Simulation summary

compound, symmetry, lab value, theory, remark, result
Ga2TeS, "P3m1, no. 156", -, rev-vdW-DF2, -, calculated least direct gap 1.79 eV
Zn11SnW12O48, "C2, no. 5", -, r2SCANh, -, net moment 0.00 μB/atom
Dy2ZnS4, "Pnma, no. 62", -, r2SCAN+rVV10, 4f moments left out, net moment 0.00 μB/atom
CdZn2Te3, "Cc, no. 9", -, HSE06 hybrid DFT, -, volume 31.0 Å³/atom
Zr6Co23, "Fm-3m, no. 225", -, r2SCAN meta-GGA, -, bulk modulus 173 GPa
In16As15P, "I-43m, no. 217", -, r2SCAN+rVV10, -, energy of formation -0.36 eV/atom
cesium strontium bromide, "Pnma, no. 62", -, r2SCAN+rVV10, -, bulk modulus 19 GPa
Bi4Te5S, Cm, -, r2SCAN+rVV10, -, elongation of the equilibrium shape 1.02
face-centered cubic hafnium(111), -, "Hf (P63/mmc): work function = 3.9 eV (commercially pure, 0.2-3% Zr)", r2SCAN meta-GGA, -, work function 4.51 eV
GdNi(SO4)(OH)3, "Pnma, no. 62", -, r2SCAN+U, -, bulk modulus 81 GPa
Ca4TeS3, "I4/mmm, no. 139", -, r2SCAN meta-GGA, -, calculated band gap 2.48 eV
Co7ZnSi16, "Fm-3m, no. 225", -, r2SCAN meta-GGA, -, density 5.01 g/cm³; energy above competing phases 37 meV/atom; cohesive energy 4.87 eV/atom; states at Fermi level 0.21 per eV per atom
Ta3Al2C, P4132, -, r2SCAN meta-GGA, -, bulk modulus 219 GPa
Ga3AlSb4, "P-43m, no. 215", -, r2SCAN+rVV10, -, volume 28.7 Å³/atom
Hf2AgN, "Cmcm, no. 63", -, r2SCAN meta-GGA, -, calculated band gap 0.00 eV
monoclinic zinc molybdate, -, -, r2SCAN meta-GGA, -, bulk modulus 148 GPa
CrP2Se6, "R3, no. 146", -, r2SCAN+rVV10, -, "barrier to sliding 1.20 meV/Å²; barrier to sliding, at the harder gap if there are two 1.20 meV/Å²"
magnesium heptaboride, "Imma, no. 74", -, HSE06 hybrid DFT, -, calculated least direct gap 2.48 eV
YCoGa, "Pnma, no. 62", -, r2SCAN meta-GGA, -, energy of formation -0.46 eV/atom
pyrochroite manganese(II) hydroxide, -, "volume = 8.20 Å³/atom (300 K, diffraction)", r2SCAN+U+rVV10, -, volume 8.8 Å³/atom
YZr5N6, "C2/m, no. 12", -, r2SCAN meta-GGA, -, bulk modulus 246 GPa
CuAlP2S6, "R3, no. 146", -, "the RPA on parting layers (on PBEsol's orbitals, with r2SCAN+D4's spacing and relaxation)", -, exfoliation energy by the RPA 15.9 meV/Å²
zinc silicate, "Pbca, no. 61", -, r2SCAN meta-GGA, -, shear modulus 45 GPa; Young's modulus 121 GPa
Nd3MgIn2, "P-3m1, no. 164", -, r2SCAN meta-GGA, 4f moments left out, net moment 0.00 μB/atom